DFT results

When AgLiB<sub>2</sub>O<sub>4</sub> in P-1 is calculated with r²SCAN+rVV10, the formation energy is -2.1 eV atom⁻¹.
When VCrCuO<sub>5</sub> in C2/c is calculated with r2SCAN, the theoretical density is 4.49 g/cm³, the energy relative to competing phases is 29 meV/atom and the atomisation energy per atom is 5.32 eV atom⁻¹.
When Tl<sub>3</sub>Lu in I4/mmm is calculated with r2SCAN, the net magnetization is 0.0 μ_B/atom.
We ran r2SCAN on MnCr<sub>2</sub>V<sub>3</sub>O<sub>12</sub>H<sub>6</sub> in P1 and found that its theoretical density is 4.31 g/cm³, its energy relative to competing phases is 20 meV/atom and its atomisation energy per atom is 4.97 eV atom⁻¹.
When VIrSi in Pnma (no spin) is calculated with r2SCAN, the formation energy is -0.7 eV atom⁻¹.
We ran r2SCAN on AlSr<sub>2</sub>SbO<sub>6</sub> in Cmcm and found that its formation energy is -2.8 eV atom⁻¹.
When LiV2F6 in P-31c is calculated with r²SCAN+rVV10, the highest magnetic moment on any atom is 1.99 Bohr magnetons, the saturation magnetisation μ_0M_s is 0.61 T, the magnitude of the spin polarization at the Fermi level is 100 % and the energetic preference for ferromagnetism over the lowest-lying alternative ordering is 7 meV per magnetic atom.
When Au<sub>3</sub>Ho in P2<sub>1</sub>/m is calculated with PBE, the formation energy is -0.7 eV atom⁻¹.
When USb<sub>2</sub>O<sub>6</sub> in Cmc2<sub>1</sub> is calculated with r²SCAN+rVV10, the computed band gap is 1.8 eV.
When MoHf<sub>4</sub>As<sub>3</sub> in I4/mcm is calculated with r2SCAN, the theoretical density is 12.19 g/cm³, the energy relative to competing phases is 231 meV/atom, the atomisation energy per atom is 5.66 eV atom⁻¹ and the electronic density of states at the Fermi level N(E<sub>F</sub>) is 0.67 per eV per atom.
When CrKCsI<sub>4</sub> in P4<sub>2</sub>/mmc is calculated with r2SCAN, the formation energy is -1.2 eV atom⁻¹.
When NbMnO<sub>3</sub> in Im-3 is calculated with r2SCAN, the formation energy is -2.3 eV atom⁻¹.
When MgNi2F6 in P42/mnm is calculated with r2SCAN, the highest magnetic moment on any atom is 1.72 Bohr magnetons, the saturation magnetisation μ_0M_s is 0.00 T and the energetic preference for ferromagnetism over the lowest-lying alternative ordering is -13 meV per magnetic atom.
When Ta<sub>2</sub>NiN<sub>2</sub> in I4/mmm is calculated with r2SCAN, the mean atomic volume is 11 Å³/atom.
We ran mBJ on SnCdCs<sub>2</sub> in Cmcm and found that its computed difference between the lowest direct gap and the fundamental band gap in mBJ is 0.00 eV.
When RuMoSi in Pnma is calculated with r2SCAN, the theoretical density is 8.94 g/cm³, the energy relative to competing phases is 55 meV/atom, the atomisation energy per atom is 5.93 eV atom⁻¹ and the electronic density of states at the Fermi level N(E<sub>F</sub>) is 0.50 per eV per atom.
When Rh<sub>6</sub>VTi in Fm-3m is calculated with r2SCAN, the bulk modulus B is 267 GPa.
We ran r2SCAN on GaBeZr in P6<sub>3</sub>/mmc and found that its shear modulus of elasticity is 96.9 GPa and its Young modulus is 232 GPa.
We ran r2SCAN on hexagonal Y<sub>2</sub>O<sub>2</sub>S and found that its theoretical density is 4.89 g/cm³, its energy relative to competing phases is -105 meV/atom and its atomisation energy per atom is 6.89 eV atom⁻¹. In experiments on it, the density is 4.86 g/cm³.
We ran r²SCAN+rVV10 on AlK<sub>2</sub>Cl<sub>4</sub>F in P4/mmm and found that its mean atomic volume is 24 Å³/atom.
We ran the Hubbard-I limit (on PBEsol, with multiplets scaled to measurement) on CoYbC<sub>2</sub> in Amm2 and found that its valence of the f ion in the Hubbard-I limit is 3 and its energy to transfer an electron from the valence band to the f shell (Hubbard-I) is 1.0 eV.
When InCa<sub>2</sub>RbBr<sub>6</sub> in Pmn2<sub>1</sub> is calculated with HSE06, the computed band gap is 4.2 eV.
When Au<sub>5</sub>Mg<sub>3</sub>Gd<sub>2</sub> in R-3m is calculated with PBE, the formation energy is -0.7 eV atom⁻¹.
When Sr3Fe2AlO8 in P4/mmm is calculated with a learned potential, which relaxed it where DFT didn't, the equilibrium volume predicted by a machine-learned interatomic potential is 12.05 Å³/atom, the energy of formation from structural optimisation using only a machine-learning force field is -2.651 eV atom⁻¹ and the MLIP E<sub>hull</sub> (MLIP-relaxed structure) is 57 meV/atom.
When Al<sub>2</sub>Sr<sub>3</sub>N<sub>4</sub> in Pnna is calculated with HSE06, the computed smallest valence-to-conduction band separation at the same k-point is 3.12 eV, the theoretical density is 4.41 g/cm³ and the energy relative to competing phases is -29 meV/atom. In experiments on Al2Sr3N4 (orthorhombic), the density is 4.38 g/cm³ (single crystal, calculated from lattice parameters).
We ran PBE on ZnZr<sub>2</sub> in I4/mmm and found that its theoretical density is 6.69 g/cm³, its energy relative to competing phases is 14 meV/atom, its atomisation energy per atom is 4.68 eV atom⁻¹ and its electronic density of states at the Fermi level N(E<sub>F</sub>) is 1.17 per eV per atom.
When As<sub>2</sub>Te<sub>3</sub> in C2 is calculated with rev-vdW-DF2, the formation energy is 0.0 eV atom⁻¹. Experimentally, As2Te3 (monoclinic, C2/m) has a formation enthalpy of -37.7 kJ/mol (298.15 K).
When SbO<sub>2</sub>F in P2<sub>1</sub>/c is calculated with PBEsol, the theoretical density is 5.35 g/cm³.
We ran PBE on PtAs<sub>2</sub> in Pa-3 (non-spin-polarized) and found that its formation energy is -0.5 eV atom⁻¹. In the lab, PtAs2 (Pa-3) shows a formation enthalpy of -175.7 kJ/mol (powder, 298 K, torsion effusion decomposition pressures).
We ran r2SCAN on full-Heusler SnNi<sub>2</sub>Lu and found that its mean atomic volume is 16 Å³/atom. In experiments on it, the volume is 15.97 Å³/atom (diffraction).
We ran r2SCAN on AgNbSe2 in P63/mmc and found that its mean atomic volume is 20 Å³/atom.
We ran r2SCAN on HoMo6S8 in R-3 and found that its theoretical density is 6.09 g/cm³, its energy relative to competing phases is -23 meV/atom and its electronic density of states at the Fermi level N(E<sub>F</sub>) is 0.37 per eV per atom.